First-principles data

With r²SCAN, we obtain for the (131) surface of Al2Si4Ta3 (Fddd, no. 70) a surface energy per unit area of 1.91 J m⁻².

Calculations on sodium niobate (NaNbO3) (R3c, no. 161) with r²SCAN yield a bulk modulus of 119 GPa. When NaNbO3 (Pbcm) is measured, the bulk modulus is 157.5 GPa (298 K).

With r²SCAN, we obtain for mercury polonide (HgPo) (Fm-3m, no. 225) a bulk modulus of 49 GPa.

With r²SCAN, we obtain for the (221) surface of Fe5Pt3 (Cmmm, no. 65) a workfunction of 4.81 eV.

Calculations on CoAsP (P21/c) with r²SCAN yield a cell volume per atom of 14.1 Å³ per atom.

With r²SCAN, we obtain for CoFeSi (Pnma, no. 62) a shear modulus G of 51 GPa and a Young's modulus of 140 GPa.

With the RPA on formation and cohesion (on r²SCAN's orbitals), we obtain for calcium thiosilicate (Ca2SiS4) (Pnma, no. 62) an E_coh (RPA) of 4.42 eV atom⁻¹ and a RPA-calculated E_form of -1.78 eV atom⁻¹.

With r²SCAN, we obtain for Fe4CoAl2 (R-3m) a ρ of 6.66 g/cm3, an energy above the convex hull of competing phases of 54 meV atom⁻¹, an E_coh per atom of 4.58 eV atom⁻¹ and a DOS at the Fermi level of 0.53 per eV per atom.

With derived from the RPA on the volume (on r²SCAN's orbitals), we obtain for magnesium orthoborate (Mg3(BO3)2) (Pnnm, no. 58) a RPA mass density of 3.103 g/cm3. Measurements on it find a density of 3.1 g/cm³ (kotoite, natural mineral).

With r²SCAN, we obtain for Ag2CdO4Si (I-4, no. 82) a shear modulus G of 17 GPa and a Young's modulus of 49 GPa.

With r²SCAN+U+rVV10, we obtain for α-copper metavanadate (P-1, no. 2) an E_f of -1.98 eV atom⁻¹.

Calculations on AuInSe2 (R-3m, no. 166) with r²SCAN yield a theoretical bandgap of 0.30 eV.

Calculations on the (110) surface of O9YZr4 (P1, no. 1) with r²SCAN yield a surface energy per unit area of 1.16 J m⁻².

Calculations on Al4BaSe7 (Pc, no. 7) with HSE06 yield a theoretical minimum direct band gap of 3.49 eV, a ρ of 4.09 g/cm3 and an energy above the convex hull of competing phases of 26 meV atom⁻¹.

Calculations on Fe2Al3 (I4/mmm) with r²SCAN yield a shear modulus G of 101 GPa and a Young's modulus of 238 GPa.

With r²SCAN, we obtain for InNaO (C2/m, no. 12) a ρ of 4.94 g/cm3, an energy above the convex hull of competing phases of 100 meV atom⁻¹, an E_coh per atom of 3.35 eV atom⁻¹ and a DOS at the Fermi level of 0.09 per eV per atom.

Calculations on the (411) surface of Au8Cd (I4/mmm, no. 139) with r²SCAN yield a surface energy per unit area of 0.90 J m⁻².

With r²SCAN, we obtain for Ni2Si2Y3 (Pbcm, no. 57) a ρ of 5.51 g/cm3, an energy above the convex hull of competing phases of 21 meV atom⁻¹, an E_coh per atom of 5.17 eV atom⁻¹ and a DOS at the Fermi level of 0.53 per eV per atom.

With r²SCAN, we obtain for La3O6Zn (Cmc21, no. 36) a largest atom-resolved magnetic moment of 0.46 μ_B, a saturation magnetic polarisation Js of 0.07 T, an absolute DOS spin polarization at EF of 96 % and an energy change from FM to the most stable non-FM ordering of 4 meV per magnetic atom.

With r²SCAN, we obtain for C2CrTi (R-3m, no. 166) (remark: the magnetic order is undecided) a magnetic moment of 0.45 μB/atom.

Calculations on MnSnTeO6 (P321) with r²SCAN+U (remark: the magnetic order is undecided) yield a largest atom-resolved magnetic moment of 4.23 μ_B, a saturation magnetic polarisation Js of 0.18 T and an energy change from FM to the most stable non-FM ordering of -4 meV per magnetic atom. As measured, it has an ordered moment of 5.1 μB (chiral trigonal, MnSb2O6 type, for Mn, 3 K, neutron powder diffraction) and a saturation moment per atom of 0.5444 μB (chiral trigonal, MnSb2O6 type, powder, 2.5 K, pulsed-field magnetisation).

With r²SCAN+rVV10, we obtain for CsDyO2 (P63/mmc, no. 194) (remark: 4f moments left out) a magnetic moment of 0.00 μB/atom.

With r²SCAN, we obtain for GaMnSi (P4/nmm, no. 129) a ρ of 6.02 g/cm3, an energy above the convex hull of competing phases of 55 meV atom⁻¹, an E_coh per atom of 3.75 eV atom⁻¹ and a DOS at the Fermi level of 0.31 per eV per atom.

With r²SCAN, we obtain for BaRhSn (P21/c, no. 14) an E_f of -0.67 eV atom⁻¹.